HSE06+D3 predicts that corrosive sublimate in Pnma has a formation energy per atom of -0.80 eV atom⁻¹. In experiments on it, the formation enthalpy is -230.1 kJ/mol (298.15 K).
vdW-DF-cx predicts that alpha-thorium dicarbide has a formation energy per atom of -0.32 eV atom⁻¹. In the lab, ThC2 (C2/c) shows a formation enthalpy of -122.2 kJ/mol (monoclinic, 298 K).
DFT (PBE) predicts that HoIr in Pm-3m has a formation energy per atom of -0.84 eV atom⁻¹. When HoIr (Pm-3m) is measured, the formation enthalpy is -161 kJ/mol, or -0.836 eV/atom (298 K, high temperature calorimetry).
PBE+D3 predicts that ErPdBi in F-43m has a formation energy per atom of -0.93 eV atom⁻¹.
DFT (r2SCAN) gives hexagonal PtPb a formation energy per atom of -0.30 eV atom⁻¹. In the lab, PtPb (P63/mmc) shows a formation enthalpy of -69.39 kJ/mol (high-temperature direct synthesis calorimetry).
revPBE predicts that orthorhombic perovskite terbium orthoferrite has a formation energy per atom of -2.27 eV atom⁻¹. In the lab, TbFeO3 (Pnma) shows a formation enthalpy of -1372 kJ/mol (298.15 K, solid-state electrochemical cells and DSC).
hybrid DFT (HSE06) gives SmBiW2O9 in Pnma a formation energy per atom of -2.31 eV atom⁻¹.
DFT (r2SCAN) predicts that Li3N in P6/mmm has a formation energy per atom of -0.45 eV atom⁻¹. Measurements on it find a formation enthalpy of -164.4 kJ/mol (298 K).
BEEF-vdW gives orthorhombic strontium zirconium trioxide in Pnma a formation energy per atom of -3.35 eV atom⁻¹. Experiment gives it a formation enthalpy of -422.6 kcal/mol (298 K).
revPBE+D3 predicts that orthorhombic perovskite scandium orthoaluminate has a formation energy per atom of -3.27 eV atom⁻¹.
PBE0 predicts that klockmannite cupric selenide in P63/mmc has a formation energy per atom of -0.20 eV atom⁻¹. In experiments on it, the formation enthalpy is -39.5 kJ/mol (298 K).
OFR2 predicts that antimony selenide iodide in Pnma has a formation energy per atom of -0.33 eV atom⁻¹. In experiments on SbSeI (Pnma), the formation enthalpy is -77.31 kJ/mol, or -0.2671 eV/atom (powder, 298 K, electromotive force).